First-principles data

| compound | space group | case | experiment | functional | result |
|---|---|---|---|---|---|
| In6Sb3Te2Se | C2/m | - | - | HSE06 hybrid DFT | cell volume per atom 28.0 Å³/atom |
| NaCd2InSeS3 | Cm | - | - | PET-MAD-S 1.6 (machine-learned potential) | bulk elastic modulus 46 GPa |
| Cr3Si-type Nb3Os | - | - | - | DFT-LDA | DOS near EF (about ±0.2 eV) 0.666 states/eV per atom |
| rhombohedral graphite (C) | R-3m | - | C (diamond, Fd-3m): band gap = 5.5 eV | LDA (VWN) | calculated band-gap energy 0.00 eV |
| Ti2W2CN | I-4m2 | - | - | SevenNet-l3i5 (machine-learned potential) | C44 64.22 GPa; Poisson's ratio (Hill) 0.316; polycrystalline longitudinal sound velocity 5.284 km/s; aggregate shear-wave velocity VS 2.741 km/s; Debye temperature (elastic) 393.8 K |
| PtAl3 | P-3m1 | same cell size and shape as CuAl3 | - | SG4 | DOS near EF (about ±0.2 eV) 0.387 states/eV per atom; average band velocity magnitude at EF 7.767 10⁵ m/s; orientationally averaged unscreened plasma frequency 7.889 eV; ab-plane unscreened plasma frequency 7.162 eV; ħω_p,c 9.170 eV; direction-averaged ρλ 8.396 10⁻¹⁶ Ω m² |
| Nb6PtAl | Pm-3 | - | - | DFT-LDA | cell volume per atom 16.7 Å³/atom |
| Be2GeTiP4 | I-4 | - | - | GAM | electron effective mass 0.54 mₑ |
| HfIr5Al4 | P4/mmm | - | - | DFT (PBEsol) | lowest zone-center optical phonon frequency (negative if imaginary) 55.41 cm^-1; basal-plane resistivity due to electron-phonon scattering at 300 K 5.150 μΩ·cm; 300 K lattice-scattering resistivity along c 7.812 μΩ·cm; electron-phonon interaction constant lambda 0.230; conduction-electron mean free path at 300 K 40.25 nm |
| SrB2PtO6 | R-3 | at p = 8 GPa | - | r2SCAN meta-GGA | low-frequency dielectric constant 8.0 |
| Pd2CuIn | I4/mmm | - | - | WC | DOS near EF (about ±0.4 eV) 0.275 states/eV per atom |
| Li2AgZn | P4/mmm | at 6 GPa | - | r2SCAN meta-GGA | cell volume per atom 13.4 Å³/atom |